compound	symmetry	case	method	remark	result	experiment
MoTiSi2	-	slab model of the (100) surface, thickness ≈ 8 Å, indices referred to the ordered cell, Ta substituted for the outermost Ti	rev-vdW-DF2	-	theoretical band gap 0.0 eV	-
polar orthorhombic HfO2(100)	Pca21, No. 29	film thickness 5.2 Å	RPBE	-	electron affinity 3.1 eV	HfO2 (phase not stated): electron affinity = 2.5 eV
ordered InSe0.75S0.25	P3m1, No. 156	I substituting for Se (site 1 of 3), 1 in every 12 substituted	PBE+D3(BJ)	-	lattice constant a 4.024 Å; lattice constant c 16.57 Å; mean distance from the doped site to its 3 nearest neighbours 2.978 Å; change in volume per atom 1.851 %	-
In3Ni2	P-3m1, No. 164	-	DFT-PBE	-	volume 18 Å³/atom	volume = 17.65 Å³/atom (diffraction)
Cd2SeTe	Cm	-	DFT-PBE	-	lattice constant a 15.03 Å; lattice constant b 4.539 Å; lattice constant c 12.79 Å; β of the conventional cell 115.2 °	-
β-MoB	-	neutral B vacancy, molybdenum-rich, 28 atoms/cell	DFT (LDA)	doubtful: it includes the strain energy of another functional's geometry	defect formation energy 0.2 eV	-
orthorhombic PtSi	Pnma	(100) surface, 8.4 Å film	DFT-PBEsol	-	work function 5.0 eV	PtSi (Pnma): work function = 4.97 eV
Ba3N	P-31m, No. 162	neutral N vacancy, 24-atom host supercell	DFT-PBEsol	-	density of states within about 0.4 eV of the Fermi level 1.075 states/eV per atom	-
Ti3Ag2TeP6O24	R3, No. 146	-	DFT (r2SCAN)	doubtful	mean electron mass 4.85 m_e	-
Hf2SiAs3	P-4m2	P substituting for As (8-fold site), 1 in 12	DFT-PBEsol	-	density of states within about 0.4 eV of the Fermi level 0.287 states/eV per atom	-
Ta3NbC4	Pm-3m	neutral Ta vacancy, 32-atom cell, from the pure elements	PET-OMat-S (machine-learned potential)	-	defect formation energy 3.8 eV	-
ordered In0.8Ga0.2P0.8As0.2(010)	Cm, No. 8	film thickness 8.2 Å	SCAN	doubtful: it includes the strain energy of another functional's geometry	surface energy 0.7 J/m2	-
2H-WSSe	P63mc, No. 186	atomically thin sheet, 2L	PBE+D3(BJ)	-	mean electron mass 0.61 m_e	-
Sn8AuPt	C222, No. 21	-	DFT-PBE	doubtful	density of states within about 0.2 eV of the Fermi level 0.441 states/eV per atom	-
GeSi5	P3m1, No. 156	neutral interstitial F atom, 24-atom host supercell	SCAN	-	theoretical widest gap near the Fermi level 0.867 eV; theoretical gap between filled and empty levels 0.000 eV	-
rock-salt KF	-	-	PBE0@PBE	-	theoretical band gap 8.8 eV	band gap = 10.8 eV